* CsCl-type AlNi, ε_biax = +1.5% in the (111) plane: rSCAN cell volume per atom 11.9 Å3/atom [experiment: unstrained AlNi (Pm-3m): volume 11.96 Å³/atom (diffraction)]
* trigonal ordered In0.5Al0.5P0.5Sb0.5 (P3m1, #156): PET-MAD-S 1.6 (machine-learned potential) bulk elastic modulus 57 GPa
* rhombohedral SSeW (R3m, #160): PBE+D3(BJ) D_calc 8.839 g/cm3, mean NN distance 2.451 Å, a-axis lattice constant 3.218 Å, unit-cell parameter c 18.53 Å, mean W-site bond distance (CN = 6) 2.471 Å
* orthorhombic GeHf3O8 (Pmm2, #25): PET-OMAD-S+D3(BJ) (machine-learned potential) cell volume per atom 10.6 Å3/atom
* Al3PAs2 (I-4m2), on the lattice of Ga3PAs2: MACE-MPA-0 (machine-learned potential) Hill shear modulus 37.98 GPa, isotropic Young's modulus in the Voigt–Reuss–Hill (VRH) scheme 99.01 GPa, c11 144.1 GPa, c12 41.69 GPa, c13 67.93 GPa, c33 112.7 GPa
* rhombohedral ordered Cd0.5Zn0.5O (R3m, #160), ε_biax = +0.5% in the (11-20) plane: PBE+D4 cell volume per atom 14.4 Å3/atom
* tetragonal barium lead zirconium oxide (BaPbZr2O6) (I-42m, #121): MACE-MPA-0 (machine-learned potential) E_form -2.98 eV per atom
* gamma-Si3N4 (Fd-3m): rSCAN calculated minimum vertical band gap 4.016 eV [experiment: band gap 5.05 eV (γ, spinel)]
* monoclinic lithium iron zirconium fluoride (LiFeZr2F11) (C2/m, #12): PBE+U cell volume per atom 14.2 Å3/atom
* trigonal CGa2S (P3m1, #156): DFT-LDA cell volume per atom 15.5 Å3/atom
* orthorhombic ordered Ba0.5Sr0.5TiO3 (Pmm2, #25), +0.8% axial strain in the [001] direction: rigid-ion Morse (force field) (remark: doubtful) cell volume per atom 12.5 Å3/atom
* rhombohedral ordered Sn0.1Si0.9 (R3m, #160): MACE-MPA-0 (machine-learned potential) c44 33.67 GPa, polycrystalline Poisson's ratio ν (Hill average) 0.286, hardness (Vickers, empirical estimate) 5.970 GPa, longitudinal acoustic velocity (polycrystalline average) 6.839 km/s, S-wave velocity of the polycrystalline material 3.741 km/s, elastic Debye temperature θD 444.3 K
* rock-salt InN (Fm-3m, #225): optB88-vdW (remark: without LO-TO splitting) highest-frequency Γ mode without LO–TO splitting 242 cm^-1 [experiment: InN (F-43m): highest zone-centre phonon 457 cm⁻¹ (film, Raman scattering)]
* rhombohedral HgPbSeTe (R3m, #160): DFT (PBE) electronic DOS in a window of about ±0.2 eV centered on the Fermi energy 0.231 states/eV per atom, mean Fermi speed 4.915 10⁵ m/s
* tetragonal ordered Al0.625Ga0.375N (P-4, #81), ε_biax = -2.4% in the (100) plane: PBE+D4 calculated band-gap energy 3.29 eV
* hexagonal yttrium aluminum nitride (YAlN2) (P-6m2, #187): DFT (PBE) calculated minimum vertical band gap 0.547 eV
* tetragonal AsBaClSr (P4/mmm, #123): BLYP (remark: doubtful) Hill shear modulus 19.33 GPa, isotropic Young's modulus in the Voigt–Reuss–Hill (VRH) scheme 47.74 GPa, c11 55.43 GPa, c12 21.54 GPa, c13 9.13 GPa, c33 80.30 GPa
* TiZr2O6 (Immm): DFT (PBE) cell volume per atom 10.6 Å3/atom
* MgCdSSe (P3m1): DFT (PBE) cell volume per atom 26.4 Å3/atom
* rhombohedral ordered AlP0.5As0.5 (R3m, #160), ε_biax = +1.2% in the (0001) plane: PET-MAD-S 1.6 (machine-learned potential) (remark: without LO-TO splitting) highest-frequency Γ mode without LO–TO splitting 409 cm^-1
* rock-salt AgBr (Fm-3m, #225), ε_biax = -1% in the (111) plane: PW91 energy difference ΔE with respect to the unstrained lattice 0.592 meV per atom, mean in-plane stress (negative in compression) -0.368 GPa
* trigonal ordered Hf0.4Zr0.6S1.4Se0.6 (P3m1, #156), ε_biax = +1.5% in the (0001) plane: rev-vdW-DF2 reciprocal of the direction-averaged inverse hole effective mass 0.334 m₀, energy difference ΔE with respect to the unstrained lattice 4.625 meV per atom, mean in-plane stress (negative in compression) 2.182 GPa
* CoNiCu2 (P4mm), -3.6% biaxial strain in the (001) plane: PET-OMat-S (machine-learned potential) energy difference ΔE with respect to the unstrained lattice 21.00 meV per atom, mean in-plane stress (negative in compression) -9.126 GPa
* rhombohedral ruthenium nickel germanide (RuNiGe4) (R-3m, #166): MACE-MPA-0 (machine-learned potential) (remark: without LO-TO splitting) highest-frequency Γ mode without LO–TO splitting 188 cm^-1
* monoclinic intermetallic AuCu2Sn3 (Cm, #8), ε_biax = +1.5% in the (001) plane: MACE-MPA-0 (machine-learned potential) cell volume per atom 21.2 Å3/atom
* tetragonal intermetallic RuFe2Pd (P4/mmm, #123): MACE-MPA-0 (machine-learned potential) Hill shear modulus 44.60 GPa, isotropic Young's modulus in the Voigt–Reuss–Hill (VRH) scheme 122.8 GPa, c11 185.5 GPa, c12 169.0 GPa, c13 159.3 GPa, c33 167.7 GPa
* YAl2Si2 (P-3m1): DFT (PBE) electronic DOS in a window of about ±0.2 eV centered on the Fermi energy 0.328 states/eV per atom
* orthorhombic GeSiW (Cmcm, #63), -0.8% axial strain in the [100] direction: WC electronic DOS in a window of about ±0.2 eV centered on the Fermi energy 0.156 states/eV per atom
* monoclinic ordered PtS0.5Se0.5Te (Pm, #6): optB88-vdW electronic DOS in a window of about ±0.2 eV centered on the Fermi energy 0.289 states/eV per atom, Hill shear modulus 31.50 GPa, isotropic Young's modulus in the Voigt–Reuss–Hill (VRH) scheme 79.32 GPa, polycrystalline Poisson's ratio ν (Hill average) 0.259, longitudinal acoustic velocity (polycrystalline average) 3.284 km/s, S-wave velocity of the polycrystalline material 1.873 km/s
* tetragonal lanthanum yttrium lutetium oxide (LaYLu2O6) (P4/mmm, #123): WC calculated minimum vertical band gap 1.113 eV
* Ga6AlP2As5 (R3m), +2% uniaxial strain along [0001], other dimensions held: r2SCAN meta-GGA mean NN distance 2.429 Å, smallest first-neighbour distance of arsenic 2.447 Å, maximum first-shell bond length around arsenic 2.488 Å
* NbMoS4, sheet, +1% biaxial strain in its plane: PET-OMat-S (machine-learned potential) energy difference ΔE with respect to the unstrained lattice 2.629 meV per atom, mean in-plane stress (σxx + σyy)/2 (negative in compression) 1.331 N/m